{"formula": "La(SeO4)Br", "sg": "Pc", "xc": "r2SCAN", "V/N [Å^3/atom]": 16}
{"formula": "Mn9O8Cl2", "sg": "R-3m", "xc": "r2SCAN+U", "V/N [Å^3/atom]": 13}
{"formula": "CaIr3B2", "sg": "P6/mmm", "xc": "PBE", "V/N [Å^3/atom]": 13}
{"formula": "Y2MgNi3Sb3", "sg": "P3m1", "xc": "r2SCAN", "V/N [Å^3/atom]": 20}
{"formula": "La3Os2O10", "sg": "C2/m", "xc": "r2SCAN", "V/N [Å^3/atom]": 13, "experiment": "volume 13.17 Å³/atom (diffraction)"}
{"formula": "Zn4Al6S13", "sg": "I-43m", "xc": "r2SCANh", "V/N [Å^3/atom]": 23}
{"formula": "Li3Co5O8", "sg": "R-3m", "xc": "r2SCAN+U", "V/N [Å^3/atom]": 9}
{"formula": "TlBiF4", "sg": "I4_1/amd", "xc": "optB86b-vdW", "V/N [Å^3/atom]": 18}
{"formula": "Sr2CuO2Cl2", "sg": "I4/mmm", "xc": "r2SCAN+rVV10", "V/N [Å^3/atom]": 17, "experiment": "volume 17.63 Å³/atom (diffraction)"}
{"formula": "MnTaO3F", "sg": "Pc", "xc": "r2SCAN+U", "V/N [Å^3/atom]": 12}
{"formula": "Cs3TlPb4", "sg": "Pmmn", "xc": "r2SCAN", "V/N [Å^3/atom]": 50}
{"formula": "V3Pd2H3", "sg": "I4/mmm", "xc": "PBE", "V/N [Å^3/atom]": 10}
{"formula": "NaRh2B2", "sg": "Fddd", "case": "no spin", "xc": "r2SCAN", "V/N [Å^3/atom]": 14}
{"formula": "K2CuF4", "sg": "P2_1/c", "xc": "r2SCAN", "V/N [Å^3/atom]": 16, "experiment": "K2CuF4 (I4/mmm): volume 15.64 Å³/atom (diffraction)"}
{"formula": "Fe2Co5Ga", "sg": "I4/mmm", "xc": "PBE", "V/N [Å^3/atom]": 12}
{"formula": "Ba3BN3", "sg": "P4/mmm", "xc": "r2SCAN", "V/N [Å^3/atom]": 21}